DFT results

When orthorhombic BiGa2Te3 (Immm) is calculated with r2SCAN+rVV10, the bulk elastic modulus is 48 GPa.
We ran r2SCAN+rVV10 on triclinic KSn(SO4)F (P-1) and found that its formation enthalpy is -1.96 eV/atom.
When rock-salt titanium carbide (ISPIN = 1) is calculated with r2SCAN+rVV10, the cell volume per atom is 10.1 Å³/atom. Measurements on TiC (Fm-3m) find a volume of 10.13 Å³/atom (diffraction).
We ran DFT (r2SCAN) on monoclinic bismuth tetratitanate (C2/c) and found that its cell volume per atom is 12.3 Å³/atom. In the lab, it shows a volume of 12.19 Å³/atom (diffraction).
When a (0001)-oriented C14 YRu2 surface is calculated with r2SCAN+rVV10, the surface energy σ is 2.21 J/m².
We ran r2SCAN+rVV10 on a (110)-oriented orthorhombic NdTa2O6F surface (Imma) (remark: about 0.5 eV more on a face of like energy; 4f levels left out) and found that its χ (semilocal DFT) is 3.91 eV and its ionization potential (semilocal DFT) is 7.61 eV.
When tetragonal Ag2ZnGeS4 (I-42m) (elements: metals) is calculated with DFT (r2SCAN), the minimum site-exchange energy of two unlike atoms is 0.42 eV.
When tetragonal MgCdBr4 (I-4) is calculated with a hybrid's calculation of manganese's light (HSE06 ΔSCF on r2SCAN+U's structure, scaled to measurement), the Mn²⁺ photoluminescence (PL) energy is 2.189 eV.